DFT results

Calculations on ZnGe (Cm) with r2SCAN meta-GGA yield an atomic volume of 19.6 Å3/atom.
Calculations on BaSrPt2Ge6 (Amm2) ([001] axis strained uniaxially by -1.5%) with SOGGA yield an atomic volume of 20.3 Å3/atom.
Calculations on Mg2SnGeSe6 (R3) with HSE12s yield an atomic volume of 23.2 Å3/atom.
Calculations on TiMnRhGe (F-43m) with HISS yield an atomic volume of 12.9 Å3/atom.
With HSE06 hybrid DFT, we obtain for SrPdCuGe2 (I-4m2) (at p = 4 GPa) an atomic volume of 18.5 Å3/atom.
Calculations on NaLi2As (R3m) with PET-OMat-S (machine-learned potential) yield an atomic volume of 21.3 Å3/atom.
With r²SCAN+rVV10, we obtain for Y3TaO7 (C222_1) an atomic volume of 13.2 Å3/atom. Experimentally, it has a volume of 13.17 Å³/atom (diffraction).
Calculations on NaCaHgSb (F-43m) with PBEsol+D3 yield an atomic volume of 25.6 Å3/atom.
With SOGGA, we obtain for Fe2Ga (I4/mcm) an atomic volume of 12.4 Å3/atom.
Calculations on Sr4GeS5 (I4) (at 2 GPa) with DFT-LDA yield an atomic volume of 24.0 Å3/atom.
With r2SCAN meta-GGA, we obtain for Sr2PdH4 (I4/mmm) an atomic volume of 15.0 Å3/atom.
With HSE06 hybrid DFT, we obtain for hcp Fe (P6_3/mmc) an atomic volume of 9.6 Å3/atom. When Fe (Im-3m) is measured, the volume is 11.64 Å³/atom (10 K, diffraction).
With rigid-ion Morse (force field), we obtain for scheelite-type ZrGeO4 ((001) biaxial strain, ε = +0.75%) an atomic volume of 10.6 Å3/atom. When unstrained ZrGeO4 (I41/a) is measured, the volume is 10.41 Å³/atom (diffraction).
With PET-OMAD-S (machine-learned potential), we obtain for PbSi4C5 (I-4) an atomic volume of 11.6 Å3/atom.
With PET-OMat-S (machine-learned potential), we obtain for MgZn3S2Te2 (C2) ([100] axis strained uniaxially by -1.6%) an atomic volume of 25.2 Å3/atom.
With DFT-LDA, we obtain for B3P2Sb (Imm2) an atomic volume of 13.2 Å3/atom.